Calculated properties

formula	space group	case	functional	remark	result	measured
C12H8AgN5O3	C2, #5	at 3 GPa	DD-r2SCANH	-	calculated smallest direct gap 4.528 eV	-
SeOCl2	P21/m, #11	-	HSE06+D3(BJ)	-	calculated smallest direct gap 4.443 eV; median energy of the optical transitions 8.362 eV	-
WMoSe4	Cmm2, #35	-	N12-SX	-	calculated smallest direct gap 1.907 eV	WMoSe4 (alloy, P63/mmc): smallest direct gap = 1.56 eV (optical absorption at room temperature)
TiSiO4	Cmmm, #65	-	mBJ	-	calculated smallest direct gap 2.263 eV	-
Mg2Pb3S3Se2	R-3m, #166	-	DFT-HSE06	-	calculated smallest direct gap 1.415 eV; median energy of the optical transitions 4.218 eV	-
LaLuCu2O4	P-3m1, #164	-	SCAN	-	calculated smallest direct gap 2.966 eV	-
InS	Pnnm, #58	-3% uniaxial strain along [100]	DFT-PBEsol	doubtful: it relaxed to a cell whose proportions differ from the given one's by over 8%	calculated smallest direct gap 1.355 eV	unstrained InS (orthorhombic, Pnnm): smallest direct gap = 2.58 eV (single crystal, 10 K, optical absorption)
Cs2MgGe	Cmcm	-	DFT-r2SCAN	-	calculated smallest direct gap 0.416 eV	-
CdB2O4	I4/m, #87	-2.4% uniaxial strain along [001]	GW (G₀W₀@r2SCAN)	-	calculated smallest direct gap 5.869 eV	-
Li2MgBeN2	R3m, #160	-	DFT-PBEsol	-	calculated smallest direct gap 2.959 eV	-
H3Se2	P1	-	HSE06+D3	-	calculated smallest direct gap 4.139 eV	-
Rb2SI4	I4/mmm, #139	on the lattice of Rb2SBr4	AM05	-	calculated smallest direct gap 1.339 eV	-